Computed values

KZnSb in #129 / PET-OMAD-S (machine-learned potential) / formation energy from the elements: -0.35 eV/atom
ordered Sr0.5Ca0.5S3 in #81 / r²SCAN+SOC / formation energy from the elements: -1.16 eV/atom
AgCu2SbTe4 in #121 / DFT (LDA) (remark: doubtful: it includes the strain energy of another functional's geometry) / formation energy from the elements: 0.02 eV/atom
Ta3NbSb4O4 in P1 / DFT (r2SCAN) / formation energy from the elements: -1.20 eV/atom
ordered K1.5Na0.5N2Cl in #8 / DFT (PBEsol) / formation energy from the elements: -0.84 eV/atom
IrAsSe in #198 / PET-OMat-S (machine-learned potential) / formation energy from the elements: -0.50 eV/atom
Sn2C in #119 / DFT (r2SCAN) / formation energy from the elements: 0.72 eV/atom
Na2CdPbS2Se2 in #42 / vdW-DF3-opt1 (remark: doubtful: it includes the strain energy of another functional's geometry) / formation energy from the elements: -0.64 eV/atom
KMgN3O6 in R3 / SevenNet-0 (machine-learned potential) / formation energy from the elements: -0.93 eV/atom
K2PtF6 in #225 / PET-MAD-S 1.6 (machine-learned potential) / formation energy from the elements: -2.40 eV/atom [experiment: K2PtF6 (P-3m1): formation enthalpy -2055 kJ/mol (at 298 K, by solution calorimetry)]
Pt2AuCu in #99 / DFT (r2SCAN) / formation energy from the elements: -0.06 eV/atom
SbGeSi6 in #146 / optB88-vdW (remark: doubtful: it includes the strain energy of another functional's geometry) / formation energy from the elements: 0.25 eV/atom
NbTiFe in #74 / optB88-vdW (remark: doubtful: it includes the strain energy of another functional's geometry) / formation energy from the elements: -0.15 eV/atom
ordered Y3Al0.5Ga0.5N in #225 / vdW-DF-cx / formation energy from the elements: -1.18 eV/atom
HfTaGa in #69 / DFT (LDA) / formation energy from the elements: -0.37 eV/atom
Sn2Si3 in R3m / rev-vdW-DF2 / formation energy from the elements: 0.16 eV/atom
Li3Sc3Ag3AlGa2 in #44 / SCAN (remark: doubtful: it includes the strain energy of another functional's geometry) / formation energy from the elements: -0.46 eV/atom
Ba2Ca2SbTe2Cl in #139 / PET-MAD-S 1.6 (machine-learned potential) / formation energy from the elements: -1.91 eV/atom
W3Ir5 in Amm2 / DFT (r2SCAN) / formation energy from the elements: -0.32 eV/atom
Zr4N3 in #139 / OFR2 (remark: doubtful: it includes the strain energy of another functional's geometry) / formation energy from the elements: -1.72 eV/atom
MgIn4As4Se in R3m / PBEsol+D3(BJ) / formation energy from the elements: -0.32 eV/atom
YRhC2 in Amm2 / SCAN (remark: doubtful: it includes the strain energy of another functional's geometry) / formation energy from the elements: -0.47 eV/atom
half-Heusler HfCoBi / DFT (PBEsol) / formation energy from the elements: -0.41 eV/atom
BaN3Cl in P21/m / LAK / formation energy from the elements: -1.16 eV/atom